DFT results

Crystal; Space group; Case; lab value; Functional; Computed direct gap Eg,dir [eV]
trigonal ScLuO3; P3m1; uniaxially strained by -3% along [1-100]; -; PW91; 3.986
rhombohedral BiAlO3; R3m; +3% biaxial (0001) strain at constant perpendicular cell length; -; PBE0@PBE; 4.923
InAlP2; P-4m2; +1% uniaxial strain along [001]; Al0.5In0.5P (alloy, F-43m): smallest direct gap 2.69 eV (film, 5 K); WC; 1.604
h-MgO; P63/mmc; started as wurtzite; MgO (Fm-3m): band gap 7.8 eV; GW (G0W0 from PBE); 5.840
δ-GaSe; P6_3mc; uniaxially strained by -0.5% along [11-20]; GaSe (P63mc): band gap 2.3 eV (film, 3 layers, 77 K, scanning tunnelling spectroscopy); HSE06@PBE; 1.742
rhombohedral Ag3AsSe3; R3c; -; -; PBEsol; 0.888
monoclinic ordered AlP0.375As0.625; Cm; Cm configuration, 50% heteroatomic pairs; -; PBE; 1.526
Ba2HfPbO6; P4/mmm; -; -; HSEsol; 1.696
monoclinic ordered Na0.5Li0.5GeTaO5; C2; -; -; HSE06@PBE; 5.311
rhombohedral NaClF2; R-3m; -; -; HSE06@PBE; 5.325
trigonal Na6S5O; P31m; -1% equibiaxial strain in (0001); -; PBE; 1.292
monoclinic Tl2BiSbS4; C2/m; strained +1.5% in shear between [100] and [010]; -; r²SCAN; 0.256